Computed values

Calculations on MoV2TaO6 [R3] (under biaxial strain of +0.8% in the (0001) plane) with GGA-PBEsol (remark: doubtful) yield a volume per atom of 10.3 Å³ per atom.
Calculations on CoCu [R-3m] (at 10 GPa) with GGA-PBEsol yield a volume per atom of 10.4 Å³ per atom.
Calculations on Pd2CuSn [P4/mmm] with r²SCAN yield a volume per atom of 15.4 Å³ per atom.
In the lab, Cu2ZnSnS4 (I-4) shows a volume of 20.02 Å³/atom (293 K, diffraction). With PET-MAD-S 1.6 (machine-learned potential), we obtain for copper zinc tin sulfide [C2] a volume per atom of 19.9 Å³ per atom.